Calculations on BaCdAsF (#129) (uniaxial [001] strain of +0.75%) with DFT (PBEsol) yield a lowest Γ-point phonon frequency excluding acoustic modes (imaginary reported as negative) of 58.02 cm^-1.

Calculations on YSc<sub>4</sub>AlN<sub>6</sub> (#156) with DFT (r2SCAN) yield a bulk elastic modulus of 209 GPa.

Calculations on Ti2Si5C7 (R3m) with GFN1-xTB (tight binding) yield a computed band gap E<sub>g</sub> of 0.5 eV.

Calculations on MoFe<sub>3</sub>B<sub>4</sub> (#8) with DFT (r2SCAN) yield a mean density of states in a window of roughly ±0.4 eV centred on E<sub>F</sub> of 0.467 states/eV per atom, a degree of spin polarisation around E<sub>F</sub> of -38.87 %, a maximum atom-resolved spin moment of 2.504 μ_B and a configurational energy (Pm ordering taken as zero) of 31.41 meV per atom.

Calculations on Al<sub>8</sub>P<sub>5</sub>As<sub>3</sub> (#38) with hybrid DFT (HSE06) yield a computed band gap E<sub>g</sub> of 2.1 eV.

Calculations on Co3Ni2 (P4/mmm) with PET-OMat-S (machine-learned potential) (remark: without LO-TO splitting) yield a maximum zone-center phonon frequency (no LO-TO splitting) of 262 cm^-1.

With PET-OMat-S (machine-learned potential), we obtain for Zr2CdC (P63/mmc) a bulk elastic modulus of 98 GPa.

With M11, we obtain for Ga<sub>2</sub>SbAs (#46) (remark: doubtful: a label or description may not fit the structure that was computed) a computed band gap E<sub>g</sub> of 4.3 eV. In the lab, GaAs0.5Sb0.5 (alloy, F-43m) shows a band gap of 0.81 eV.

Calculations on TaGeNi<sub>12</sub>Ga<sub>2</sub> (#139) (under biaxial strain of -4.5% in the (001) plane) with PET-MAD-S 1.6 (machine-learned potential) yield an energy relative to the unstrained structure of 46.43 meV per atom and an average in-plane normal stress (+ tensile, − compressive) of -16.14 GPa.

With DFT (r2SCAN), we obtain for Ca<sub>3</sub>Fe<sub>2</sub>CuO<sub>8</sub> (#47) a mean density of states in a window of roughly ±0.4 eV centred on E<sub>F</sub> of 0.184 states/eV per atom, a degree of spin polarisation around E<sub>F</sub> of -17.25 % and a maximum atom-resolved spin moment of 3.294 μ_B.

With hybrid DFT (HSE06), we obtain for Ga<sub>2</sub>PSb (#26) (keeping the Al<sub>2</sub>PSb lattice) a computed band gap E<sub>g</sub> of 0.8 eV.

Calculations on H<sub>3</sub>CdSCl<sub>3</sub> (#6) with r²SCAN+D3(BJ) yield a computed minimum direct energy gap of 2.984 eV.

With MACE-MPA-0 (machine-learned potential), we obtain for CrCo<sub>5</sub> (#65) (remark: without LO-TO splitting) a maximum zone-center phonon frequency (no LO-TO splitting) of 226 cm^-1.

With DFT (r2SCAN), we obtain for TaPd<sub>7</sub> (#225) a mean density of states in a window of roughly ±0.2 eV centred on E<sub>F</sub> of 0.766 states/eV per atom.

Calculations on LaYAl<sub>2</sub>O<sub>6</sub> (#44) (uniaxial [100] strain of +0.8%) with DFT (r2SCAN) yield an energy relative to the unstrained structure of 0.659 meV per atom and a uniaxial stress (+ tensile, − compressive) of 2.739 GPa.

Calculations on Cd2ZnSe2Te (P3m1) with DFT (PBEsol) yield a volume per atom of 28 Å³ per atom.

With DFT (r2SCAN), we obtain for K<sub>2</sub>PbAs<sub>2</sub> (#72) a VRH shear modulus G of 6.27 GPa, a polycrystalline Young's modulus (Hill) of 16.99 GPa, a VRH Poisson's ratio of 0.355, a longitudinal sound velocity v<sub>l</sub> (polycrystalline) of 2.618 km s⁻¹ and a polycrystalline transverse sound velocity of 1.242 km s⁻¹.

With DFT (PBEsol), we obtain for Pd<sub>3</sub>Pt<sub>3</sub>Ge<sub>8</sub> (#10) (100% unlike-species pairs, P2/m ordering) a mean density of states in a window of roughly ±0.4 eV centred on E<sub>F</sub> of 0.347 states/eV per atom.

With hybrid DFT (HSE06), we obtain for HfZrTa<sub>6</sub>Ge<sub>4</sub> (#38) a mean density of states in a window of roughly ±0.4 eV centred on E<sub>F</sub> of 0.284 states/eV per atom.

With PET-MAD-S 1.6+D3(BJ) (machine-learned potential), we obtain for YHCl2 (P63/mmc) (+1% uniaxial strain along [1-100], other dimensions held) an energy relative to the unstrained structure of 0.745 meV per atom and a uniaxial stress (+ tensile, − compressive) of 1.174 GPa.

With GAM, we obtain for Pt<sub>5</sub>Cu<sub>3</sub> (#65) a mean density of states in a window of roughly ±0.2 eV centred on E<sub>F</sub> of 0.882 states/eV per atom.

Calculations on C<sub>18</sub>H<sub>18</sub>Cl<sub>2</sub>N<sub>2</sub>O<sub>2</sub> (#2) (under biaxial strain of -3% in the (010) plane) with HSE06+D3(BJ) yield a computed band gap E<sub>g</sub> of 3.8 eV.

With hybrid DFT (HSE06), we obtain for Sc2S3 (Fddd) a volume per atom of 21 Å³ per atom.

Calculations on InScBi (#129) with vdW-DF2 yield a lowest Γ-point phonon frequency excluding acoustic modes (imaginary reported as negative) of 32.91 cm^-1.

Calculations on EuAgTeF (#129) (uniaxial [110] strain of +3%) with PBEsol+SOC yield a total magnetic moment per atom of 1.7 Bohr magnetons per atom.

With DFT (r2SCAN), we obtain for BaAl<sub>4</sub>O<sub>7</sub> (#15) (+3.6% strain along the [001] axis, no transverse cell relaxation) a conduction-band effective mass of 0.43 m_0.

With DFT (PBEsol), we obtain for LiZr<sub>4</sub>In (#65) a ΔH<sub>f</sub> of -0.1 eV atom⁻¹.

With DFT (PBEsol), we obtain for RhAgRu<sub>6</sub> (#10) a ΔH<sub>f</sub> of 0.2 eV atom⁻¹.

With BLYP, we obtain for IrPtNi3Al5 (P4mm) a computed band gap E<sub>g</sub> of 0.0 eV.

Calculations on V (#223) with hybrid DFT (HSE06) yield a mean density of states in a window of roughly ±0.2 eV centred on E<sub>F</sub> of 0.375 states/eV per atom.

With r²SCAN+D3(BJ), we obtain for C<sub>3</sub>H<sub>20</sub>Cl<sub>2</sub>N<sub>2</sub>O<sub>5</sub>Pt (#2) (pressure: 0.5 GPa) a lowest Γ-point phonon frequency excluding acoustic modes (imaginary reported as negative) of -129.3 cm^-1.

With DFT (PBEsol), we obtain for brannerite-type ZnV<sub>2</sub>O<sub>6</sub> (uniaxial [001] strain of +1%) a volume per atom of 11 Å³ per atom. Measurements on unstrained ZnV2O6 (C2) find a volume of 11.07 Å³/atom (diffraction).